Computed values

## Mn16Cr7RhO32 [No. 2]
HSE06 results
remark: the magnetic order is undecided
largest atomic moment: 4.03 μB
magnetisation: 0.06 T
lead of parallel spins over the best other order: -44 meV per magnetic atom

## CrO(PO4) [No. 85]
r2SCAN+U+rVV10 results
largest atomic moment: 0.83 μB
magnetisation: 0.15 T
lead of parallel spins over the best other order: 1 meV per magnetic atom

## HfV2O6 [No. 12]
r2SCAN+U results
largest atomic moment: 0.73 μB
magnetisation: 0.00 T
lead of parallel spins over the best other order: -1 meV per magnetic atom

## ThMn3Al2 [No. 191]
r2SCAN results
largest atomic moment: 3.57 μB
magnetisation: 0.00 T
size of the spin polarisation at Fermi level: 0.00 %
lead of parallel spins over the best other order: -100 meV per magnetic atom

## SrLaO [No. 12]
r2SCAN+rVV10 results
remark: the magnetic order is undecided
largest atomic moment: 0.09 μB
magnetisation: 0.00 T
size of the spin polarisation at Fermi level: 46 %

## TaFeSi2 [No. 55]
r2SCAN results
largest atomic moment: 1.01 μB
magnetisation: 0.00 T
size of the spin polarisation at Fermi level: 0.00 %
lead of parallel spins over the best other order: -5 meV per magnetic atom

## Eu3Ti2O5 [No. 71]
r2SCAN results
remark: the magnetic order is undecided
largest atomic moment: 6.66 μB
magnetisation: 0.00 T
size of the spin polarisation at Fermi level: 0.00 %
lead of parallel spins over the best other order: -6 meV per magnetic atom

## Mn7ZnN2 [No. 123]
r2SCAN+rVV10 results
largest atomic moment: 3.86 μB
magnetisation: 1.12 T
size of the spin polarisation at Fermi level: 39 %

## LaO(O2) [No. 63]
r2SCAN results
remark: the magnetic order is undecided
largest atomic moment: 0.33 μB
magnetisation: 0.00 T
lead of parallel spins over the best other order: -1 meV per magnetic atom

## Zr2Ni3Rh3 [No. 47]
r2SCAN results
largest atomic moment: 0.55 μB
magnetisation: 0.19 T
size of the spin polarisation at Fermi level: 44 %
lead of parallel spins over the best other order: 50 meV per magnetic atom

## Y5Zn2 [No. 15]
r2SCAN results
remark: the magnetic order is undecided
largest atomic moment: 0.06 μB
magnetisation: 0.03 T
size of the spin polarisation at Fermi level: 36 %
lead of parallel spins over the best other order: 1 meV per magnetic atom

## NaMo6Se8 [No. 1]
r2SCANh results
largest atomic moment: 0.28 μB
magnetisation: 0.00 T

## GaVF6 [No. 148]
HSEsol results
largest atomic moment: 1.54 μB
magnetisation: 0.24 T
lead of parallel spins over the best other order: 0.0 meV per magnetic atom

## MoPt3 [No. 221]
r2SCAN results
largest atomic moment: 1.57 μB
magnetisation: 0.39 T
size of the spin polarisation at Fermi level: 64 %
lead of parallel spins over the best other order: 74 meV per magnetic atom

## B20-type manganese monogermanide
r2SCAN results
largest atomic moment: 3.21 μB
magnetisation: 0.00 T
size of the spin polarisation at Fermi level: 0.00 %
lead of parallel spins over the best other order: -20 meV per magnetic atom
lab value: ordered moment = 1.83 μB (B20 cubic, for Mn, 10 K, neutron powder diffraction), saturation moment per atom = 1 μB (cubic B20 (FeSi type), ceramic, high-field magnetisation)

## Cu7V6O19 [No. 2]
r2SCAN+U+rVV10 results
largest atomic moment: 0.66 μB
magnetisation: 0.00 T
lead of parallel spins over the best other order: -5 meV per magnetic atom

## CaNi2F6 [No. 162]
r2SCAN results
remark: the magnetic order is undecided
largest atomic moment: 1.72 μB
magnetisation: 0.41 T
lead of parallel spins over the best other order: 0.0 meV per magnetic atom

## Ga4NbO8 [No. 12]
r2SCAN results
largest atomic moment: 0.26 μB
magnetisation: 0.00 T
lead of parallel spins over the best other order: -22 meV per magnetic atom

## Ba15Cu8MnO24 [No. 1]
r2SCAN+U results
largest atomic moment: 4.04 μB
magnetisation: 0.00 T
lead of parallel spins over the best other order: -80 meV per magnetic atom

## Mg8CrIr7F48 [No. 148]
r2SCAN results
remark: the magnetic order is undecided
largest atomic moment: 1.99 μB
magnetisation: 0.07 T
lead of parallel spins over the best other order: -2 meV per magnetic atom

## Sc3UN4 [No. 65]
r2SCAN results
largest atomic moment: 1.21 μB
magnetisation: 0.00 T
size of the spin polarisation at Fermi level: 0.00 %
lead of parallel spins over the best other order: -15 meV per magnetic atom

## K4Ta3O10 [No. 139]
r2SCAN results
remark: the magnetic order is undecided
largest atomic moment: 0.19 μB
magnetisation: 0.05 T
size of the spin polarisation at Fermi level: 85 %
lead of parallel spins over the best other order: 0.0 meV per magnetic atom

## ScTaGe [No. 129]
r2SCAN+rVV10 results
largest atomic moment: 0.25 μB
magnetisation: 0.12 T
size of the spin polarisation at Fermi level: 23 %
lead of parallel spins over the best other order: 7 meV per magnetic atom

## MnFe2Ga3 [No. 123]
r2SCAN results
largest atomic moment: 3.24 μB
magnetisation: 0.00 T
size of the spin polarisation at Fermi level: 0.00 %
lead of parallel spins over the best other order: -96 meV per magnetic atom